DFT results

beta′-AgZn
functional: PW91
calculated band gap: 0.00 eV
lab value: AgZn (phase not stated): band gap 0 eV (metallic, no gap)

cubic tetrairon mononitride (Fe₄N) (No. 221), on the lattice of V4N
functional: WC
calculated band gap: 0.00 eV

orthorhombic Pb₄Mn₄PAs₃ (No. 25)
functional: DFT (PBE)
calculated band gap: 0.00 eV

monoclinic GeSiCSn (No. 8), +0.75% biaxial strain in the (100) plane
functional: DFT-LDA
calculated band gap: 0.00 eV

hexagonal tungsten silicide (No. 180)
functional: rSCAN
remark: doubtful: the gap is so narrow that the bands may be crossed or inverted
calculated band gap: 0.07 eV
lab value: WSi2 (hexagonal, P6222): band gap 0.4 eV (film, resistivity vs temperature)

rhombohedral ZrSiC₂ (No. 160)
functional: HSE06@PBE
calculated band gap: 1.79 eV

trigonal InGa₂BN₄ (No. 156), on the lattice of InAl2BN4
functional: DFT (PBE)
calculated band gap: 0.96 eV

rhombohedral Cd₂Zn₃SeTe₄ (No. 160), at 1 GPa
functional: LDA+U
calculated band gap: 0.46 eV

monoclinic ordered Mg₀.₂₅Zn₀.₇₅O (No. 6)
functional: DFT (PBE)
calculated band gap: 1.31 eV
lab value: Mg0.25Zn0.75O (alloy, P63mc): band gap 3.83 eV (film, optical absorption)

orthorhombic Ti₃Nb₂WN₆ (No. 65)
functional: r2SCAN meta-GGA
calculated band gap: 0.00 eV

monoclinic Pt₇NiGe₃Si₅ (No. 6), +1.2% biaxial strain in the (001) plane
functional: r2SCAN meta-GGA
calculated band gap: 0.00 eV

monoclinic ordered Al₀.₂₅Ga₀.₇₅N (No. 6)
functional: GW (G0W0 from PBE)
calculated band gap: 3.35 eV
lab value: Al0.25Ga0.75N (alloy, amorphous): optical gap 4.1 eV (film, from transmission cutoff near 300 nm, UV-visible transmission)

ordered W₀.₅Mo₀.₅O₃, 2D sheet, +1% uniaxial strain in its plane, at right angles to a shortest lattice vector
functional: DFT (PBE)
calculated band gap: 1.46 eV

rhombohedral BaHfN₂ (No. 160), +2.4% biaxial strain in the (0001) plane
functional: r2SCAN meta-GGA
calculated band gap: 1.85 eV
lab value: unstrained BaHfN2 (P4/nmm): band gap 2.17 eV (polycrystal, optical absorption edge)

HfWTe₂Se₂, 2D sheet
functional: HSE06 hybrid DFT
calculated band gap: 0.00 eV

monoclinic AgAsO₃ (No. 15), +1.8% shear strain between [100] and [010]
functional: DFT (PBE)
calculated band gap: 0.79 eV

triclinic titanium(IV) oxide (TiO₂) (No. 1)
functional: PW91
calculated band gap: 3.57 eV
lab value: TiO2 (phase not stated): band gap 3.2 eV (pure)

trigonal ordered ZrS₁.₅Te₀.₅ (No. 156)
functional: HSEsol
calculated band gap: 0.00 eV

HfZrO4 (R-3m), at 8 GPa
functional: PBE0@PBE
calculated band gap: 6.31 eV

orthorhombic manganese monotelluride (MnTe) (No. 63), +2.4% uniaxial strain along [010]
functional: DFT (PBE)
calculated band gap: 0.00 eV
lab value: unstrained MnTe (P63/mmc): band gap 1.27 eV

orthorhombic MgTiGeO₅ (No. 38), +1.2% biaxial strain in the (010) plane
functional: r2SCAN+rVV10
calculated band gap: 3.22 eV

Bi₃Sb₃Se₂STe₆, 2D sheet
functional: HSE06 hybrid DFT
calculated band gap: 1.40 eV

monoclinic Sc₅In₂N₇ (No. 12), C2/m order with 33% unlike pairs
functional: PBE0
calculated band gap: 2.42 eV

RuVO4 (Cmmm), +3% biaxial strain in the (001) plane, other dimensions held
functional: DFT (PBEsol)
calculated band gap: 0.00 eV

cubic Sr₂HfGeO₆ (No. 225)
functional: B3LYP
calculated band gap: 6.79 eV

trigonal HfVMoN₃ (No. 156), at 4.5 GPa
functional: r2SCAN meta-GGA
calculated band gap: 0.35 eV

hexagonal Ti₄CrAlN₂ (No. 187), +0.5% uniaxial strain along [0001]
functional: r2SCAN meta-GGA
calculated band gap: 0.00 eV

Sr2FeCuO6 (Fm-3m)
functional: r2SCAN meta-GGA
calculated band gap: 0.00 eV

orthorhombic B₅N₂P₃ (No. 44), +3% biaxial strain in the (010) plane, other dimensions held
functional: HSE06@PBE
calculated band gap: 1.61 eV

cubic MnMo (No. 221)
functional: revTPSS
calculated band gap: 0.00 eV

tetragonal ordered Mg₀.₅Hg₀.₅S (No. 115)
functional: GW (G0W0 from PBE)
calculated band gap: 1.98 eV

tetragonal BaSr₂Ti₃O₉ (No. 123)
functional: r2SCAN meta-GGA
calculated band gap: 2.22 eV